DFT results

DFT-PBEsol predicts that rock-salt TlCl (space group Fm-3m) has a bulk modulus of 23 GPa. When TlCl (Pm-3m) is measured, the bulk modulus is 24 GPa (adiabatic).
rev-vdW-DF2 gives TaSnPtS6 (space group P3m1) a bulk modulus of 47 GPa.
PET-OMAD-S (machine-learned potential) predicts that Ga3P2Bi (space group I-4m2) has a bulk modulus of 62 GPa.
DFT-r2SCAN gives GaSc$_{2}$AlN$_{4}$ (space group P2/m) a bulk modulus of 232 GPa.
DFT-r2SCAN predicts that Cd$_{2}$HgS$_{2}$Se (space group P3m1) has a bulk modulus of 57 GPa.
PET-OMat-S+D3(BJ) (machine-learned potential) predicts that Mg$_{2}$PCl (space group R3m) has a bulk modulus of 36 GPa.
DFT-PBEsol gives PbTe (space group Fm$\bar{3}$m) (at 4 GPa) a bulk modulus of 62 GPa. In experiments on PbTe (cubic, Fm-3m) at ambient pressure, the bulk modulus is 41 GPa (polycrystal, 293 K).
MACE-MPA-0 (machine-learned potential) predicts that ThAu (space group Cmcm) has a bulk modulus of 87 GPa.
PET-MAD-S 1.6 (machine-learned potential) predicts that Mg5S3Se2 (space group R3m) has a bulk modulus of 53 GPa.
PET-OMat-S (machine-learned potential) gives HfMoTi$_{2}$O$_{8}$ (space group P2) a bulk modulus of 176 GPa.
PET-OMAD-S+D3(BJ) (machine-learned potential) predicts that Mg$_{5}$S$_{4}$Te (space group R3m) has a bulk modulus of 54 GPa.
rigid-ion Morse (force field) predicts that MgGeO$_{3}$ (space group R32) has a bulk modulus of 197 GPa. In the lab, MgGeO3 (ilmenite, R-3) shows a bulk modulus of 187 GPa (powder, isothermal, K' assumed 4, cubic anvil press XRD).
PET-OMat-S (machine-learned potential) predicts that Li$_{2}$Ag (space group P6/mmm) has a bulk modulus of 33 GPa.
DFT-PBEsol predicts that B1 TiC has a bulk modulus of 267 GPa. Measurements on it find a bulk modulus of 241 GPa (single crystal, 298 K).
GFN1-xTB (tight binding) predicts that hexagonal-diamond Ge (space group P6$_{3}$/mmc) has a bulk modulus of 70 GPa. Experiment gives Ge (diamond structure, Fd-3m) a bulk modulus of 77 GPa (single crystal).
PET-MAD-S 1.6+D3(BJ) (machine-learned potential) predicts that BaZnSbF (space group P4/nmm) (on the lattice of BaZnAsF) has a bulk modulus of 81 GPa.
PET-OMat-S (machine-learned potential) predicts that CoNiCu (space group P3m1) has a bulk modulus of 177 GPa.
MACE-MPA-0 (machine-learned potential) predicts that NaLiNb$_{2}$O$_{6}$ (space group Cmmm) has a bulk modulus of 134 GPa.
MACE-MPA-0+D3(BJ) (machine-learned potential) gives K2LaAlTe4 (space group C2/m) a bulk modulus of 31 GPa.
MACE-MPA-0 (machine-learned potential) gives HgZn$_{2}$SSe$_{2}$ (space group Imm2) a bulk modulus of 54 GPa.
SevenNet-l3i5 (machine-learned potential) predicts that LaAl$_{2}$B (space group P6$_{2}$22) has a bulk modulus of 71 GPa.
PET-OMat-S (machine-learned potential) predicts that ZrTi2NiSi4 (space group Pm) has a bulk modulus of 140 GPa.
DFT-PBEsol gives YAlN$_{2}$ (space group P3m1) a bulk modulus of 138 GPa.
PW91 predicts that KBiTe$_{2}$ (space group R$\bar{3}$m) (on the lattice of TlBiTe2) has a bulk modulus of 32 GPa.
DFT-PBE predicts that fcc Ir has a bulk modulus of 351 GPa. Experimentally, Ir (Fm-3m) has a bulk modulus of 358 GPa (298 K).
DFT-PBE gives BaPbSO$_{6}$ (space group F$\bar{4}$3m) a bulk modulus of 84 GPa.
DFT-PBEsol gives TaP (space group P$\bar{6}$m2) a bulk modulus of 216 GPa. Experiment gives TaP (I41md) a bulk modulus of 225 GPa (synchrotron XRD in a diamond anvil cell).
EAM (force field) predicts that Fe$_{2}$Co$_{3}$Au$_{3}$ (space group P4mm) (remark: doubtful: it relaxed to a cell whose proportions differ from the given one's by over 8%) has a bulk modulus of 172 GPa.
DFT-r2SCAN predicts that NaMgP (space group P4/nmm) has a bulk modulus of 41 GPa.
GFN1-xTB (tight binding) gives zinc-blende GaAs (space group F$\bar{4}$3m) a bulk modulus of 56 GPa. In the lab, GaAs (F-43m) shows a bulk modulus of 74.8 GPa (zincblende).
PET-OMat-S (machine-learned potential) gives CdAs$_{2}$O$_{6}$ (space group P$\bar{3}$1m) a bulk modulus of 128 GPa.
DFT-PBE gives Sn$_{4}$C$_{3}$Ge (space group P$\bar{4}$3m) a bulk modulus of 90 GPa.